First-principles data

compound  space group  case  theory  remark  magnetic moment per atom [μB/atom]  expt.
TaOsAgO6  #149  +2% isotropic strain within the (0001) plane  r2SCAN  -  0.22  -
Cu3Fe2Co  #6  at a pressure of 6 GPa  r2SCAN  -  1.19  -
AlB2-type plutonium diboride  -  +3% [0001] uniaxial strain  PBEsol+SOC  not the ground state  1.04  -
Pt2Co3Ni2Al7  #10  -  vdW-DF2  -  0.17  -
Ag2Sb2MnS6  #12  -  r2SCAN+rVV10  -  0.41  -
Mo2InGaO8  #44  at a pressure of 5 GPa  MN15-L  -  0.17  -
GdTlSe2  #166  -  PBEsol+SOC  -  1.74  -
Zr4CrMn3  #123  -  rMS-RPBEl  -  0.44  -
Gd3Sn7  Cmmm  -  HSEsol  -  2.13  -
Mn5FePt2Ni8  #2  -3% isotropic strain within the (001) plane  MS0  -  1.57  -
ScNi3Si2  P6/mmm  on the lattice of YNi3Si2  AM05  -  0.00  -
GdAgOSe  #129  +3% isotropic strain within the (001) plane  HSE06  -  1.75  -
inverse Heusler Mn2CoAl  F-43m  +1.8% shear strain between [110] and [001]  TASK  -  2.00  Mn2CoAl (F-43m): net moment 0.482 μB/atom (on a polycrystal)
Co2VGeSi2  #123  -  MS0  doubtful  0.11  -
MnFe3Pt3Ni  Pmm2  -  v2-sregTM  -  1.74  -
alpha-Sr2VO4  -  -1.5% isotropic strain within the (001) plane  mBEEF  -  0.14  -
ReNbS4  #160  cell parameters taken from ReVS4  rev-vdW-DF2  -  0.02  -
KYNi6O8  R-3  -  PBE+U  -  0.00  -
Ruddlesden–Popper Sr3V2O7  -  -  LDA  -  0.00  -
KNiSO4  #12  -  r2SCAN  -  0.00  -
HfMoSn2Se8  C2/m  -2.25% biaxial strain in the (010) plane  r2SCAN-L  -  0.00  -
NiIn2SnO6  R3  -  HSE06  -  0.20  -
Co2B (dicobalt boride)  #140  -  PBEsol  -  0.59  saturation moment per atom 0.507 μB (Al2Cu type, bulk magnetic measurements)
NbMnNi2  #139  120° spin-spiral state  r2SCAN  -  0.00  -